DFT results

PBEsol gives Li4SnPbS4Se2 [Cm] a ΔE_f of -0.79 eV per atom.
SevenNet-0 (machine-learned potential) predicts that Mg₆Pt₂Ag [P3̄m1, No. 164] has a ΔE_f of -0.49 eV per atom.
HSE06 gives TaWMo₂C₄ [P3m1, No. 156] (remark: doubtful: it includes the strain energy of another functional's geometry) a ΔE_f of -0.20 eV per atom.
r2SCAN predicts that Ni₂CuAl [I4/mmm, No. 139] has a ΔE_f of -0.38 eV per atom. In experiments on Ni2CuAl (alloy, Pm-3m), the formation enthalpy is -155.6 kJ/mol (high-temperature direct reaction calorimetry).
MS0 gives Rh3Ru4Ti [Pmm2] (remark: doubtful: it includes the strain energy of another functional's geometry) a ΔE_f of -0.17 eV per atom.
BLYP predicts that Nb₂WCrC₂ [P4mm, No. 99] (remark: doubtful: it includes the strain energy of another functional's geometry) has a ΔE_f of -0.42 eV per atom.
rev-vdW-DF2 predicts that RhMnSe4 [P2/m] has a ΔE_f of -0.42 eV per atom.
HSE06 gives Ag₂BiInS₄ [Pmn2₁, No. 31] (remark: doubtful: it includes the strain energy of another functional's geometry) a ΔE_f of -0.35 eV per atom.
r2SCAN predicts that HfTiGa₄Al₆ [I4̄2m, No. 121] has a ΔE_f of -0.23 eV per atom.
PBEsol predicts that Ca₃Pt₂Au [Cmmm, No. 65] has a ΔE_f of -0.79 eV per atom.
HSE06 predicts that CoAl₃ [P3̄m1, No. 164] (remark: doubtful: it includes the strain energy of another functional's geometry) has a ΔE_f of -0.09 eV per atom. When CoAl3 (phase not stated) is measured, the formation enthalpy is -36.4 kcal/mol (298 K).
HSE06 gives CoCuSn₄ [P4/mmm, No. 123] (remark: doubtful: it includes the strain energy of another functional's geometry) a ΔE_f of 0.09 eV per atom.
HSE06 predicts that Mg7Zn2Al2 [C2/m] (remark: doubtful: it includes the strain energy of another functional's geometry) has a ΔE_f of 0.00 eV per atom.
PBEsol predicts that Hf4Mn [I4/m] has a ΔE_f of -0.05 eV per atom.
MACE-MPA-0+D3(BJ) (machine-learned potential) gives HfZr₃Sn₂S₄Se₈ [Cm, No. 8] a ΔE_f of -1.10 eV per atom.
rev-vdW-DF2 predicts that Ti₂IrCo₂PtAl₂ [P4̄m2, No. 115] (remark: doubtful: it includes the strain energy of another functional's geometry) has a ΔE_f of -0.80 eV per atom.
r2SCAN predicts that CsTl₂NbTeSe₃ [Cm, No. 8] has a ΔE_f of -0.87 eV per atom.
MS2 predicts that GaAlSSe₂ [Cc, No. 9] (remark: doubtful: it includes the strain energy of another functional's geometry) has a ΔE_f of -0.83 eV per atom.
HSE06 gives NaScAs₂O₇ [C2, No. 5] a ΔE_f of -2.06 eV per atom.
GAM predicts that Sc₂AsPO₈ [Amm2, No. 38] has a ΔE_f of -2.32 eV per atom.
PBEsol predicts that ordered IrIn₀.₂Ga₀.₈ [P4/mmm, No. 123] has a ΔE_f of -0.34 eV per atom.
r2SCAN predicts that Ba₂Sr₈Mg [C2/m, No. 12] has a ΔE_f of 0.03 eV per atom.
PBEsol predicts that RbNa2SbO4 [I-42m] has a ΔE_f of -1.60 eV per atom.
LDA predicts that Y₁₀CdAg [I4/mmm, No. 139] has a ΔE_f of -0.10 eV per atom.
LDA predicts that CuBO₂ [I4̄2d, No. 122] (remark: doubtful: it includes the strain energy of another functional's geometry) has a ΔE_f of -1.80 eV per atom.
PET-MAD-S 1.6 (machine-learned potential) gives Sc₂Te [C2/m, No. 12] a ΔE_f of -0.88 eV per atom.
r2SCAN+rVV10 predicts that Nb5SeO [Cmmm] (remark: doubtful: it includes the strain energy of another functional's geometry) has a ΔE_f of -0.76 eV per atom.
PBEsol gives Nb2Rh9Zn [P4/mmm] a ΔE_f of -0.41 eV per atom.
r2SCAN predicts that Ti₄Mn₄Co₄SnGe₃ [P4̄3m, No. 215] has a ΔE_f of -0.28 eV per atom.
PBEsol gives Sc₂BiS [R3̄m, No. 166] a ΔE_f of -1.32 eV per atom.
SCAN+rVV10 gives ordered Mg₀.₄Zn₀.₆O [C2, No. 5] a ΔE_f of -2.19 eV per atom.
r2SCAN+rVV10+SOC gives Pb4SnGeBr12 [C2/m] (remark: doubtful: it includes the strain energy of another functional's geometry) a ΔE_f of -1.04 eV per atom.